Computed values

LaAlH₆ (space group R-3m, no. 166), under biaxial strain of +0.5% in the (0001) plane by MACE-MPA-0+D3(BJ) (machine-learned potential) → volume per atom 10 Å^3/atom
Cd₂SnMgO₄ (space group P4mm, no. 99), under an applied pressure of 2.5 GPa by r²SCAN → volume per atom 14 Å^3/atom
rock-salt RbBr (space group Fm-3m) by r²SCAN → volume per atom 42 Å^3/atom; vs observed: volume = 40.65 Å³/atom (diffraction)
CaGa₅ (space group F-43m, no. 216) by GGA-PBE → volume per atom 21 Å^3/atom